Computed values

Crystal	Symmetry	System	observed	Theory	Remark	Net magnetic moment [μB per atom]
Ni3Pt	#44	-	Ni0.75Pt0.25 (alloy): saturation moment per atom = 0.44 μB	DFT (PBEsol)	-	0.6
antiperovskite Mn3PdN	Pm-3m	-	-	r2SCAN meta-GGA	not the ground state	2.3
sigma-Ni2P2O7	-	under biaxial strain of -2% in the (001) plane	-	HSEsol	not the ground state	0.4
TiCr2Ge6	#21	-	-	r2SCAN meta-GGA	-	0.4
MnGeS2	#12	under biaxial strain of -1% in the (001) plane	-	r2SCAN meta-GGA	-	0.0
L10 PtFe	#123	-	net moment = 1.7 μB/atom	LDA (VWN)	-	1.6
GeCrTe3	R-3	+2% biaxial strain in the (0001) plane, other dimensions held	unstrained GeCrTe3 (layered van der Waals honeycomb, R-3): saturation moment per atom = 0.6 μB (single crystal, 2 K, isothermal magnetization)	PBE+D3(BJ)	-	0.6
Ni2Cu	#139	-	-	DFT (PBE)	-	0.3
LiNiZrO4	#26	-	-	r2SCAN meta-GGA	-	0.0
CrWN2	#187	under biaxial strain of -1% in the (0001) plane	-	r2SCAN+rVV10	-	0.4
MnFeCoNi5	#25	under biaxial strain of +2.4% in the (001) plane	-	DFT (PBE)	-	1.3
CoFe	Amm2	-	CoFe (ordered CsCl type, Pm-3m): saturation moment per atom = 2.5 μB (298 K, atomically ordered, approximate value)	DFT (PBE)	-	2.2
Fe3AlH	#221	AFM stacking of FM (111) layers	-	PW91	-	0.0
Na2FeGeO4	#31	-	-	PBE+U	-	0.5
Sr3CoO4F	#140	-	-	PBE+U	-	0.0
trirutile Li2CrF6	-	-	-	PBE+U	-	0.2
WMo2ReS8	P3m1	+0.75% biaxial strain in the (0001) plane	-	PBE+D3(BJ)	-	0.0
Mn2Sb2O5	#164	-	-	SCAN	-	1.1
cubic Fe3O4	-	under an applied pressure of 8 GPa	Fe3O4 (spinel, Fd-3m) at ambient pressure: saturation moment per atom = 0.6 μB (from saturation magnetisation)	WC	-	0.6
W3Fe	R-3m	-	-	vdW-DF-C09	-	0.5
RuNbO4	#65	-	-	r2SCAN+rVV10	-	0.2
RhCo	#166	under biaxial strain of +2.4% in the (11-20) plane	-	DFT (PBE)	-	1.2
TiTaO4	#65	under an applied pressure of 10 GPa	-	DFT (PBEsol)	-	0.0
D023 MnPd3	-	AFM stacking of FM (110) layers	-	DFT (PBE)	-	0.0
Cd4Mn2Se3Te3	#6	under biaxial strain of -3.6% in the (001) plane	-	RPBE	-	0.8
H4CoO2Cl2	#71	-	H4CoO2Cl2 (C2/m): saturation moment per atom = 0.3333 μB (in a saturating field, 4 K, magnetization)	PBE+U	-	0.3
CdVSb2	#160	-	-	DFT (PBEsol)	-	0.4
Sr2Mn2Ni5F18	P-1	-	-	r2SCAN meta-GGA	-	0.1
Fe5Co2PdNi2	#123	under an applied pressure of 4 GPa	-	vdW-DF-cx	-	1.9
Pb2NiWO6	#225	+1% strain applied along the [001] axis	-	DFT (PBEsol)	-	0.2
BaFe2PbO6	#123	constrained to the SrFe2PbO6 lattice	-	DFT (PBEsol)	-	0.7
Mn2SeTe	P2/m	+3% uniaxial strain along [001], other dimensions held	-	DFT (PBE)	-	0.0